{"compound": "scandium orthoniobate", "space_group": "C2/m", "method": "HSE06", "theoretical E_gap [eV]": 4.90, "measured": "ScNbO4 (monoclinic wolframite-type, P2/c): band gap 4.8 eV (powder, UV-vis diffuse reflectance)"}
{"compound": "WTi3Si4 (tungsten titanium silicide)", "space_group": "Pmm2", "method": "HSE06", "theoretical E_gap [eV]": 0.00}
{"compound": "AlScIn2N4 (aluminum scandium indium nitride)", "space_group": "I4/mmm", "system": "pressure: 8 GPa", "method": "r2SCAN+D3(BJ)-ATM+SOC", "theoretical E_gap [eV]": 1.79}
{"compound": "OsCs2O2F4", "space_group": "C2/m", "method": "PBEsol", "theoretical E_gap [eV]": 1.18}
{"compound": "Cu2MgGeTe4", "space_group": "I-42m", "method": "HISS", "theoretical E_gap [eV]": 1.33}
{"compound": "LiLuNiSn intermetallic", "space_group": "F-43m", "system": "+2% biaxial strain parallel to (001)", "method": "mBJ", "theoretical E_gap [eV]": 0.27}
{"compound": "silicon ditelluride", "space_group": "C2/c", "method": "SCAN0", "theoretical E_gap [eV]": 1.74}
{"compound": "Hf6TeSe3", "space_group": "Amm2", "system": "+1.5% biaxial (001) strain at constant perpendicular cell length", "method": "HSE06+D3(BJ)", "theoretical E_gap [eV]": 0.00}
{"compound": "Pt9Cd2In intermetallic", "space_group": "P-3m1", "method": "HSEsol+SOC", "theoretical E_gap [eV]": 0.00}
{"compound": "Ti2Cr intermetallic", "space_group": "Cmcm", "system": "-1.5% biaxial (001) strain at constant perpendicular cell length", "method": "r2SCAN", "theoretical E_gap [eV]": 0.00}
{"compound": "Ga2S2Te", "space_group": "I41md", "method": "RS-DDH+SOC", "theoretical E_gap [eV]": 3.17}
{"compound": "HfPt3S8 (hafnium platinum sulfide)", "space_group": "P-3m1", "system": "in the unit cell of TiPt3S8", "method": "HSEsol", "theoretical E_gap [eV]": 0.81}
{"compound": "TaNbCu3Al3 intermetallic", "space_group": "P4mm", "system": "+3% biaxial strain parallel to (001)", "method": "HSEsol", "theoretical E_gap [eV]": 0.00}
{"compound": "Mg3ZnO4", "space_group": "R-3m", "system": "-1.6% uniaxial strain along [1-100]", "method": "HSE06", "theoretical E_gap [eV]": 5.19}
{"compound": "HfZr2Al intermetallic", "space_group": "I4/mmm", "method": "HSE06", "theoretical E_gap [eV]": 0.00}
{"compound": "SrCaCd4Se6 (strontium calcium cadmium selenide)", "space_group": "C2", "method": "HSE06", "theoretical E_gap [eV]": 1.72}
{"compound": "cubic antiperovskite Mg3NSb", "method": "PBEsol", "theoretical E_gap [eV]": 0.76, "measured": "Mg3NSb (Pm-3m): smallest direct gap 1.3 eV (film, 295 K, optical absorption onset)"}
{"compound": "Ba2OTe", "space_group": "P4/nmm", "method": "evGW@r2SCAN", "theoretical E_gap [eV]": 3.25, "measured": "optical gap 3.0 eV (approximate value)"}
{"compound": "Cs2SCl4IBr", "space_group": "I4mm", "method": "PBEsol", "theoretical E_gap [eV]": 1.42}
{"compound": "Al2Sc2InYN6", "space_group": "Cm", "system": "applied [001]–[010] shear of +3%", "method": "HSE06", "theoretical E_gap [eV]": 2.16}
{"compound": "NiTa2O6", "space_group": "C2/m", "method": "LC-ωPBE", "theoretical E_gap [eV]": 9.70}
{"compound": "ZrAuAl", "space_group": "P63/mmc", "system": "+1.5% uniaxial strain along [11-20]", "method": "LAK", "theoretical E_gap [eV]": 0.00}
{"compound": "CsN3", "space_group": "P4/mmm", "method": "HSE06", "theoretical E_gap [eV]": 4.93}
{"compound": "Rb2NaRhF6 (rubidium sodium rhodium fluoride)", "space_group": "Fm-3m", "method": "HSE06", "theoretical E_gap [eV]": 4.52}
{"compound": "Al5C3N", "space_group": "P63mc", "system": "+3% biaxial strain parallel to (10-10)", "method": "evGW0@r2SCAN", "theoretical E_gap [eV]": 1.32, "measured": "unstrained Al5C3N (alloy, P63/mmc): band gap 2.2 eV"}
{"compound": "Sc6In4AlGa intermetallic", "space_group": "I4/mmm", "method": "vdW-DF-cx", "theoretical E_gap [eV]": 0.00}
{"compound": "Cs2SiCl5Br", "space_group": "I4mm", "system": "in the unit cell of Cs2GeCl5Br", "method": "r2SCAN", "theoretical E_gap [eV]": 3.35}
{"compound": "CdCu2SiSeSTe2", "space_group": "P1", "method": "HLE17", "theoretical E_gap [eV]": 1.16}
{"compound": "Cr4Ir3Rh intermetallic", "space_group": "I4/mmm", "method": "MS-PBEl", "theoretical E_gap [eV]": 0.00}
{"compound": "GeSi2", "space_group": "Imma", "method": "PBEsol", "theoretical E_gap [eV]": 0.37}
{"compound": "beta-gold monoselenide", "system": "under uniaxial strain of +1% in the [001] direction", "method": "rVV10", "theoretical E_gap [eV]": 0.00, "measured": "unstrained AuSe (β, C2/m): band gap 0.7 eV (bulk)"}
{"compound": "Zn3PbTeSSe2", "space_group": "Cm", "method": "HSE06", "theoretical E_gap [eV]": 1.89}